tetragonal Ru4FeIr4 in I4/mmm
functional: r²SCAN
remark: doubtful
volume: 13.7 Å³ per atom

orthorhombic SrGa2Te4 in Cccm
functional: vdW-DF3-opt2
volume: 32.6 Å³ per atom
measured: volume 32.54 Å³/atom (diffraction)

orthorhombic Sr3Zn6Ga3Pb2Ge in Fmm2
functional: GGA-PBEsol
volume: 21.6 Å³ per atom

orthorhombic ZrPtGe in Pnma
functional: r²SCAN
volume: 17.1 Å³ per atom
measured: volume 16.91 Å³/atom (295 K, diffraction)

monoclinic InAlGa2P3Sb in Pm
functional: GGA-PBEsol
volume: 23.5 Å³ per atom

Tl2ReCl2Br4 in C2/m
functional: GGA-PBEsol
remark: not the ground state
volume: 28.2 Å³ per atom

hexagonal MgCdCu3Si in P63mc
functional: MACE-MPA-0 (machine-learned potential)
volume: 14.7 Å³ per atom

orthorhombic SrSn2Te3 in Pmc21
functional: MACE-MPA-0 (machine-learned potential)
volume: 34.4 Å³ per atom

Co6NiAgCu4 in Cm
functional: EAM (force field)
volume: 11.9 Å³ per atom

monoclinic Ge2Si7C in Cm
functional: GFN1-xTB (tight binding)
volume: 20.5 Å³ per atom

La4PoTe3 in Pm-3m
functional: HSE
volume: 34.3 Å³ per atom

monoclinic CuBi2S4 in C2/m
functional: GGA-PBEsol
volume: 21.5 Å³ per atom